Q: What does PET-OMat-S (machine-learned potential) give for Hg$_4$Zn$_4$S$_7$Se (space group P3m1) (-4.5% uniaxial strain parallel to [0001])?
A: The volume is 23.5 Å³/atom.

Q: What does PET-OMAD-S (machine-learned potential) give for dimolybdenum nitride (space group R$\bar{3}$m)?
A: The volume is 11.6 Å³/atom.
Experimentally, Mo2N (I41/amd) has a volume of 11.76 Å³/atom (diffraction).

Q: What does PBEsol give for Cu$_2$NiWO$_6$ (space group R3)?
A: The volume is 10.1 Å³/atom.

Task: estimate the PBEsol result for nickel disilicide (space group P$\bar{3}$m1).
Answer: volume 12.4 Å³/atom
Measurements on NiSi2 (Fm-3m) find a volume of 13.17 Å³/atom (diffraction).

Q: What does rigid-ion Morse (force field) give for CoNiTi2O6 (space group R3) (+2.4% uniaxial strain along [0001]) (remark: not the ground state)?
A: The volume is 10.7 Å³/atom.

Q: What does SevenNet-0 (machine-learned potential) give for Sn2SSe (space group P4/mmm) (-0.8% uniaxial strain along [100])?
A: The volume is 26.4 Å³/atom.

Q: What does PBEsol give for cubic tungsten trioxide (-1% uniaxial strain parallel to [110])?
A: The volume is 13.7 Å³/atom.
In experiments on unstrained WO3 (P21/c), the volume is 13.24 Å³/atom (diffraction).

Q: What does SevenNet-0 (machine-learned potential) give for Ba$_3$TaSn$_2$O$_9$ (space group P4/mmm)?
A: The volume is 14.8 Å³/atom.

Task: estimate the PBEsol result for TiNbN$_2$ (space group P4/mmm) (-1.6% uniaxial strain parallel to [001]).
Answer: volume 9.8 Å³/atom

Task: estimate the SevenNet-l3i5 (machine-learned potential) result for Ga$_5$BAs$_6$ (space group P3m1).
Answer: volume 22.1 Å³/atom

Task: estimate the PBEsol result for ordered In$_{1.5}$Al$_{0.5}$O$_3$ (space group R3) (under biaxial strain of -2.4% in the (0001) plane).
Answer: volume 11.2 Å³/atom

Q: What does SevenNet-l3i5 (machine-learned potential) give for KYTi$_2$O$_6$ (space group Amm2)?
A: The volume is 12.2 Å³/atom.

Task: estimate the SevenNet-0 (machine-learned potential) result for NbOS (space group Cmmm).
Answer: volume 15.8 Å³/atom

Task: estimate the rigid-ion Morse (force field) result for Mg$_6$ZnO$_7$ (space group R$\bar{3}$m) (under biaxial strain of -1.5% in the (10$\bar{1}$0) plane).
Answer: volume 9.3 Å³/atom

Task: estimate the PBE result for LiZn$_3$ (space group P6$_3$/mmc).
Answer: volume 14.4 Å³/atom

Q: What does PBEsol give for Ge$_2$ZrSiO$_6$ (space group Pmm2)?
A: The volume is 12.1 Å³/atom.

Task: estimate the r2SCAN result for Cu15Al4 (space group P4/mmm) (-1% biaxial strain in the (001) plane).
Answer: volume 12.2 Å³/atom

Q: What does LDA give for tetragonal barium titanate (+2% uniaxial strain parallel to [100])?
A: The volume is 12.5 Å³/atom.
When unstrained BaTiO3 (P4mm) is measured, the volume is 12.81 Å³/atom (298 K, diffraction).

Q: What does PET-OMat-S (machine-learned potential) give for ordered PbS$_{0.5}$Te$_{0.5}$ (space group C2/m)?
A: The volume is 31.2 Å³/atom.

Task: estimate the PET-OMat-S (machine-learned potential) result for VWO$_5$ (space group I4mm).
Answer: volume 17.5 Å³/atom

Task: estimate the GFN1-xTB (tight binding) result for W$_2$Mo$_2$S$_7$Se (space group Cm).
Answer: volume 17.5 Å³/atom

Task: estimate the WC result for HgZn3S2Se2 (space group Amm2) (-1% biaxial strain in the (010) plane).
Answer: volume 22.6 Å³/atom

Task: estimate the PBEsol result for LiMoN2 (space group R-3m).
Answer: volume 9.5 Å³/atom

Q: What does PBEsol give for SrClI (space group F-43m)?
A: The volume is 34.8 Å³/atom.